DFT results

PET-OMAD-S (machine-learned potential) run on 3R graphite (carbon), two-dimensional (2D) nanosheet, 4-layer stack (remark: doubtful: it includes the strain energy of another functional's geometry) finished: energy of cleavage = 0.0 J/m^2
DFT (PBEsol) run on (0001) ilmenite-type zinc tin trioxide surface (space group #148), 19.1 Å thick finished: ionization energy = 7.0 eV
PET-OMat-S (machine-learned potential) run on zinc-blende CdSe (space group F-43m) finished: shear modulus (VRH average) = 15.57 GPa, Young's modulus (Voigt–Reuss–Hill average) = 41.84 GPa, second-order elastic constant C11 = 56.81 GPa, second-order elastic constant C12 = 38.42 GPa, second-order elastic constant C44 = 22.16 GPa, ν (Hill average) = 0.344; vs experimental value: CdSe (F-43m): Young's modulus 53 GPa (film, on GaSb (211)B substrate, nanoindentation); CdSe (P63mc): shear modulus 15.3 GPa, Poisson's ratio 0.37
DFT (PBE) run on A15 Ta3Au (space group #223) (remark: doubtful) finished: electronic DOS in a window of about ±0.4 eV centered on the Fermi energy = 1.112 states/eV per atom
GFN1-xTB (tight binding) run on hexagonal Mo1 Se4 Zr1 (space group #187), phosphorus incorporated on the selenium sublattice (next to 3 Zr), 1/16 substitution (remark: doubtful: it relaxed to a cell whose proportions differ from the given one's by over 8%) finished: electronic DOS in a window of about ±0.4 eV centered on the Fermi energy = 0.342 states/eV per atom
PET-OMAD-S (machine-learned potential) run on monoclinic As1 S2 Se1 Tl3 (space group #8) finished: atomic volume = 26 Å³ per atom
vdW-DF2 run on (100) monoclinic Ga1 N6 Sc5 surface (space group #12), 13.5 Å thick finished: calculated energy gap = 0.3 eV
DFT (PBE) run on (100) monoclinic Mo2 Ta2 W1 surface (space group #12), 6.5 Å thick finished: surface energy per unit area = 3.1 J/m^2
DFT (PBEsol) run on tetragonal Cd6 Sb1 Sn1 (space group #123), lead incorporated on the cadmium sublattice (next to 8 Cd and 2 Sb), x_Pb = 16.7% finished: electronic DOS in a window of about ±0.4 eV centered on the Fermi energy = 0.416 states/eV per atom
PBE+D3(BJ) run on trigonal ordered Hf0.5Ti0.5S2 (space group #164) finished: length of lattice vector a = 3.494 Å, c = 11.27 Å
HSE06@PBE run on monoclinic ordered Sn0.5Ge0.5S2 (space group #10) finished: calculated minimum direct energy gap = 1.762 eV
PBE+D3 run on cubic calcium difluoride finished: calculated energy gap = 7.2 eV; vs experimental value: band gap 12.0 eV
DFT-LDA run on orthorhombic Mo2 Nb1 S8 W1 (space group #25) finished: calculated energy gap = 0.0 eV
HSE06 hybrid DFT run on rhombohedral Bi1 Ge1 Sb1 Te4 (space group #160), two-dimensional (2D) nanosheet, layer count 1 finished: calculated energy gap = 0.6 eV; vs experimental value: bulk Bi1 Ge1 Sb1 Te4 (trigonal, R-3m): band gap 0.2 eV
DFT (PBE) run on triclinic ordered CsGaTe0.5S1.5 (space group #1) finished: crystal density = 3.632 g/cm3, average nearest-neighbor distance ⟨d_NN⟩ = 2.668 Å, length of lattice vector a = 6.220 Å, b lattice parameter = 7.443 Å, c = 7.617 Å, mean bond length at the S site for 2-fold coordination = 2.330 Å
r2SCAN meta-GGA run on trigonal Au1 In1 Pd3 Sn1 (space group #156), neutral indium monovacancy, 36 atoms/cell finished: electronic DOS in a window of about ±0.4 eV centered on the Fermi energy = 0.409 states/eV per atom
DFT (PBE) run on InSb (space group Pmmn), (010) surface, 12.0 Å film finished: average nearest-neighbor distance ⟨d_NN⟩ = 3.081 Å, z_max − z_min of the slab's atomic positions = 9.787 Å, shortest nearest-neighbor distance = 3.080 Å
MEAM (force field) run on cubic Al4 Co1 Ni3 (space group #229) finished: atomic volume = 12 Å³ per atom
HSE06+D3(BJ) run on trigonal tin(IV) oxide (SnO2) (space group #154), neutral oxygen monovacancy, 27 atoms/cell finished: calculated widest DOS gap near the Fermi level E_F = 3.328 eV, calculated occupied-unoccupied gap = 3.328 eV; vs experimental value: undoped SnO2 (rutile, P42/mnm): band gap 3.8 eV (powder, UV-vis-NIR diffuse reflectance)
DFT (PBE) run on tetragonal Cu2 O1 Se1 (space group #115), neutral interstitial oxygen, 32 atoms/cell finished: electronic DOS in a window of about ±0.4 eV centered on the Fermi energy = 0.405 states/eV per atom
r2SCAN meta-GGA run on 2H-SiC (space group P63mc), (10-10) surface, 13.3 Å film, hydrogen-capped finished: ionization energy = 5.1 eV
PBEsol+D3(BJ) run on tetragonal Al3 Ga1 Sr1 (space group #119) finished: electronic DOS in a window of about ±0.4 eV centered on the Fermi energy = 0.265 states/eV per atom
DFT (PBE) run on tetragonal Al2 Co1 Pt1 (space group #123) finished: electronic DOS in a window of about ±0.4 eV centered on the Fermi energy = 0.385 states/eV per atom, DOS spin polarization near E_F = 8.58 %, largest atomic spin magnetic moment = 0.805 μ_B
r2SCAN meta-GGA run on tetragonal Ge2 N4 Si1 (space group #122), antimony incorporated on the germanium sublattice, 1/8 substitution finished: substitution energy E_sub = 3.6 eV